First-principles data

We ran DFT-PBEsol on L10 PdFe and found that its mean atomic volume is 13.2 Å³/atom.

When K2TaNbO6 (P4/mmm) is calculated with r2SCAN+rVV10, the theoretical lowest direct bandgap is 2.391 eV.

Measurements on MgSiO3 (R-3) find a bulk modulus of 212 GPa (ilmenite, 300 K). When ilmenite-type MgSiO₃ is calculated with PET-MAD-S 1.6+D3(BJ) (machine-learned potential), the compression modulus is 207 GPa.

We ran MACE-MPA-0 (machine-learned potential) on Ti4CrAlN2 (P-6m2) (+1% uniaxial strain along [0001], other dimensions held) and found that its strain-induced change in total energy is 1.099 meV per atom and its uniaxial normal stress (compression negative) is 2.716 GPa.

We ran DFT-PBEsol on Ge₂Ga₂Te₅ (P-3m1) and found that its D(E) averaged from about 0.2 eV below to about 0.2 eV above EF is 0.374 states/eV per atom.

When ordered Sn₀.₂₅Si₀.₇₅ (Fmm2) is calculated with PET-OMat-S (machine-learned potential), the compression modulus is 63 GPa.

When In₂RuLi (Fm-3m) is calculated with MS2, the D(E) averaged from about 0.2 eV below to about 0.2 eV above EF is 0.524 states/eV per atom and the mean Fermi speed is 6.212 10⁵ m/s.

We ran GLLB-SC on ordered CuI₀.₂₅Cl₀.₇₅ (P-43m) (-3% (111) biaxial strain, out-of-plane dimension fixed) and found that its directional harmonic mean hole mass ⟨1/mh*⟩⁻¹ is 0.711 mₑ.

We ran DFT-PBEsol on Ru₆ThLaB₄ (P6/mmm) and found that its theoretical electronic band gap is 0.00 eV.

In experiments on unstrained SiO2 (P6222), the volume is 13.23 Å³/atom (diffraction). We ran MACE-MPA-0 (machine-learned potential) on SiO₂ (P6₂22) (+1.5% (10-10) biaxial strain) and found that its mean atomic volume is 14.2 Å³/atom.

When Sn₄Ge₃C (P-43m) is calculated with GFN1-xTB (tight binding), the mean atomic volume is 24.1 Å³/atom.

We ran DFT (LDA) on Al₃CuAg (Cm) (+0.8% [100] uniaxial strain) and found that its theoretical electronic band gap is 0.00 eV.

When ordered WS₁.₂₅Se₀.₇₅ (P3m1) (-3% (0001) biaxial strain, out-of-plane dimension fixed) is calculated with PBE+D3(BJ), the me* is 0.50 mₑ.

Experiment gives unstrained TiSrO3 (cubic perovskite, Pm-3m) a highest zone-centre phonon of 546 cm⁻¹ (earlier experimental reports). When antiferrodistortive TiSrO₃ (-1% [001] uniaxial strain) is calculated with rigid-ion Morse (force field) (remark: doubtful: the result may have an error that comes from the set-up or the analysis; without LO-TO splitting), the highest-frequency Γ mode without LO–TO splitting is 703 cm-1.

Measurements on HgF2 (Fm-3m) find a bulk modulus of 94.4 GPa (powder, high-pressure X-ray diffraction). When HgF2 (Fm-3m) (on the lattice of CdF2) is calculated with LDA+U, the compression modulus is 181 GPa.

Measurements on unstrained Si3N4 (c (cubic), Fd-3m) find a band gap of 4.8 eV. We ran DFT-PBEsol on β-Si₃N₄ (+0.5% (0001) biaxial strain) and found that its theoretical lowest direct bandgap is 4.419 eV.

When Lu2ScAlO6 (R-3) is calculated with SevenNet-l3i5 (machine-learned potential) (remark: without LO-TO splitting), the highest-frequency Γ mode without LO–TO splitting is 670 cm-1.

When WFe₇ (Im-3m) (shear strain of +0.75% between the [110] and [001] directions) is calculated with PW91, the D(E) averaged from about 0.2 eV below to about 0.2 eV above EF is 0.599 states/eV per atom, the spin polarisation in the vicinity of the Fermi level is -0.11 %, the maximum local spin moment is 2.433 μ_B, the strain-induced change in total energy is 0.268 meV per atom and the shearing stress (τ) is 0.959 GPa.

We ran DFT-PBEsol on MoSi2-type AlAu₂ and found that its lowest q = 0 optical phonon frequency ν_opt (minus sign if imaginary) is 92.11 cm-1.

When ordered AgZn₀.₅Hg₀.₅AsS₃ (P1) (in the Ag₂CdHgAs₂S₆ lattice) is calculated with HSE06@PBE, the theoretical electronic band gap is 2.32 eV.

We ran DFT-PBE on NbLi₂SbO₆ (R3) (in the Li₂NbBiO₆ lattice) and found that its mean nearest-neighbor separation is 2.019 angstrom and its ⟨dNN⟩ (Sb site, 6-fold coordination) is 2.039 angstrom.

We ran MACE-MPA-0 (machine-learned potential) on CoRu₅Mo₂ (Amm2) and found that its Hill shear modulus is 145.3 GPa, its aggregate Young's modulus Y (VRH) is 372.6 GPa, its ν (Hill average) is 0.282, its polycrystalline P-wave velocity is 6.530 km/s, its polycrystalline transverse sound velocity is 3.597 km/s and its Debye temperature (elastic) is 495.5 K.

We ran DFT-PBE on Al₅Lu (P6/mmm) and found that its mean atomic volume is 18.8 Å³/atom.

When NiIrLu₂ (Fm-3m) is calculated with revPBE, the D(E) averaged from about 0.2 eV below to about 0.2 eV above EF is 0.490 states/eV per atom and the mean Fermi speed is 6.383 10⁵ m/s.

In the lab, MnTe (hexagonal, P63/mmc) shows a density of 6 g/cm³ (298 K). We ran DFT-PBE on MnTe (R-3m) and found that its volumetric mass density is 6.282 g cm⁻³, its mean nearest-neighbor separation is 2.890 angstrom, its lattice parameter a is 4.078 angstrom, its lattice parameter c is 10.05 angstrom and its ⟨dNN⟩ (Te site, 6-fold coordination) is 2.890 angstrom.

We ran DFT-PBE on SnGeSi4N8 (Pm) (+1% biaxial strain in the (001) plane, other dimensions held) and found that its mean nearest-neighbor separation is 1.777 angstrom, its shortest Ge nearest-neighbour distance is 1.882 angstrom and its longest Ge–X distance (X = first-shell neighbor) is 1.915 angstrom.

When ordered Sn₀.₅Si₁.₅Ge₃Pb (P31m) (-1.6% (0001) biaxial strain) is calculated with PET-OMat-S (machine-learned potential), the strain-induced change in total energy is 4.379 meV per atom and the average in-plane stress (σxx + σyy)/2 (tensile > 0) is -1.672 GPa.

When Al₄NiRhMo₂ (R-3m) (under 12 GPa) is calculated with DFT (LDA), the mean atomic volume is 12.6 Å³/atom.

We ran DFT-PBEsol on Fe₄ZrY (F-43m) and found that its net magnetic moment μ is 0.99 μB per atom.

We ran DFT-PBE on W₂NbV₂C₅ (R-3m) (under 10 GPa) and found that its D(E) averaged from about 0.2 eV below to about 0.2 eV above EF is 0.428 states/eV per atom.

When PbAu2ZrSe4 (Imm2) is calculated with DFT-r2SCAN, the D(E) averaged from about 0.2 eV below to about 0.2 eV above EF is 0.175 states/eV per atom.

We ran DFT-PBEsol on PIrO₃ (P4mm) (under 5 GPa) and found that its theoretical electronic band gap is 0.00 eV.